Computed values

crystal; symmetry; theory; formation energy [eV per atom]; experiment
Mg2Zr7Pt; P4mm; r2SCAN meta-GGA; -0.19; -
Cr7V3O16; P1; r²SCAN+U; -2.38; -
Rb3YCl6; P21/c; HSE06 hybrid DFT; -2.31; -
CdAlGeN3; Cc; HSEsol; -0.60; -
TlCuS; P4/nmm; r2SCAN meta-GGA; -0.34; formation enthalpy = -88.31 kJ/mol, or -0.3051 eV/atom (298 K, EMF of cells with a Cu+ solid electrolyte)
Fe3RhO6; Pna21; r2SCAN meta-GGA; -1.47; -
Ce3Ni7Al13Ge6; R3m; r2SCAN meta-GGA; -0.59; -
Ni2ScSbO6; R3; r2SCAN meta-GGA; -2.00; -
AuCl; Ibam; r²SCAN+rVV10; -0.28; AuCl (I41/amd): formation enthalpy = -35.2 kJ/mol (298 K)
Sr2AgSi2O7; P-421m; r2SCAN meta-GGA; -2.65; -
ordered W0.5Mo0.5Cl3; P1; r²SCAN+rVV10; -1.15; -
Tl3SbS4; I-43m; r²SCAN+rVV10; -0.36; -